Simulation summary

Within DFT (PBEsol), CaPbSn2TeS3 [C2/m] is found to have a volume of 26.4 Å3/atom. A neutral Al vacancy (next to 10 Al and 2 Cu) in CuAl7 [Fm-3m] (64-atom cell, Al-rich) was studied in HSE06 hybrid DFT (remark: doubtful: it includes the strain energy of another functional's geometry), where its energy of formation equals 0.77 eV. Ag substituting for Cu (5-fold site) in alpha-Cu3V2O8 [P-1] (1 in 6) was studied in GW (G0W0@r2SCAN) (remark: doubtful), where its calculated widest band gap in the vicinity of the Fermi level equals 1.378 eV. When undoped Cu3V2O8 (P-1) is measured, the band gap is 2.18 eV (powder, diffuse reflectance). A neutral cobalt-on-nickel antisite in Ni2Co5Rh [Pmmn] (32 atoms per supercell) was studied in r2SCAN meta-GGA, where its D(E) averaged from about 0.4 eV below to about 0.4 eV above EF equals 0.739 states/eV per atom, its spin polarization around the Fermi energy equals -66.03 %, its total magnetization of the cell equals 47.42 μ_B and its largest local spin magnetic moment μ_spin equals 2.022 μ_B. Within PET-MAD-S 1.6 (machine-learned potential), Sn substituting for Sb in BaSrAg2Sb2 [P-3m1] (1 in 8) is found to have a substitutional energy of 1.07 eV. Within SevenNet-0 (machine-learned potential), a neutral bismuth vacancy in Au3InSbBi [P21/m] (relative to the pure elements, supercell of 24 atoms) is found to have an energy of formation of 0.45 eV. Within r2SCAN meta-GGA, the (10-10) face of Ag3Pt2Sc3 [P-62m] (slab thickness = 12.5 Å) is found to have a mean nearest-neighbour (NN) spacing of 2.721 angstrom, a height difference between the highest and lowest nuclei in the film of 10.82 angstrom and a closest atom–atom distance of 2.626 angstrom. Within DFT (PBEsol), the (11-20) face of ordered Sc0.5In0.5N [P3m1] (slab thickness = 5.3 Å) is found to have a surface energy σ of 1.58 J/m². Within SevenNet-l3i5 (machine-learned potential), Ni2CoTa [I-4m2] is found to have a softest optical mode frequency at q = 0 (negative if unstable) of 137.5 cm-1. A neutral tungsten vacancy (next to 6 Se) in W2Ta2SSe7 [P3m1] (relative to the pure elements, supercell of 48 atoms) was studied in rVV10, where its energy of formation equals 3.99 eV. Within PET-OMAD-S (machine-learned potential), ZnPt [Pmmn] is found to have a volume of 14.3 Å3/atom. As measured, ZnPt (P4/mmm) has a volume of 14.40 Å³/atom (diffraction). Within HSE06 hybrid DFT, substitutional niobium on the magnesium site (4-fold site) in Mg2SiO4 [Cmc21] (substituted fraction x = 1/12) is found to have a lattice parameter along the a axis of 2.767 angstrom, a unit cell dimension b of 9.498 angstrom, a length of lattice vector c of 9.423 angstrom and a ΔV/V (per-atom volumes) of 2.318 %. Co3FeTi12 [C2/m] was studied in MACE-MPA-0 (machine-learned potential), where its ΔEf equals -0.20 eV/atom. Within DFT (PBEsol), a neutral Se vacancy (site 2 of 3) in BaSe3 [Pc] (32-atom cell) is found to have a calculated widest band gap in the vicinity of the Fermi level of 0.745 eV and a calculated HOMO-LUMO gap of 0.745 eV. As measured, undoped BaSe3 (P-421m) has a band gap of 1.6 eV (powder, optical absorption edge). The (11-20) face of PdSrP [P63/mmc] (slab thickness = 8.2 Å) was studied in DFT (PBEsol), where its work function equals 3.59 eV. BiRuO4 [Cmcm] was studied in MGGAC, where its D(E) averaged from about 0.4 eV below to about 0.4 eV above EF equals 0.365 states/eV per atom, its spin polarization around the Fermi energy equals 46.16 % and its largest local spin magnetic moment μ_spin equals 0.850 μ_B. Ag4ZnCdSi2S4Se4 [P1] was studied in DFT (PBEsol), where its calculated electronic band gap equals 0.66 eV. NiCu4 [I4/m] was studied in DFT (PBEsol), where its elastic stiffness coefficient c33 equals 229.7 GPa, its elastic stiffness coefficient c44 equals 101.8 GPa, its ν_VRH equals 0.335, its longitudinal acoustic velocity (polycrystalline average) equals 5.375 km/s, its vt (polycrystal) equals 2.679 km/s and its Debye characteristic temperature from elastic data equals 401.6 K. Y4ZnSe3 [I4/mmm] was studied in r2SCAN meta-GGA, where its lattice parameter along the a axis equals 5.794 angstrom and its length of lattice vector c equals 11.57 angstrom. ZrBiLaSrO6 [R3] was studied in r2SCAN meta-GGA, where its bulk modulus B0 equals 87 GPa. Within r2SCAN meta-GGA, the (010) surface of MgPb2SSe2 [Imm2] (5.9 Å film) is found to have an ionization potential (IP) of 4.52 eV. Within r2SCAN meta-GGA, a neutral iridium-on-germanium antisite (5-fold site) in Ir5Ge7 [I4mm] (36 atoms per supercell) is found to have a mean radial displacement of the defect's first coordination shell (positive outward) of 0.018 angstrom and a maximum atomic displacement in the host lattice of 0.085 angstrom. Within vdW-DF3-opt1, the (11-20) surface of Al2AsSb [P3m1] (4.2 Å film) (remark: doubtful: it includes the strain energy of another functional's geometry) is found to have a surface energy σ of 0.61 J/m². Within TM, the (100) face of Ni3Ta2 [P4/nmm] (slab thickness = 9.4 Å) is found to have a D(E) averaged from about 0.2 eV below to about 0.2 eV above EF of 0.856 states/eV per atom.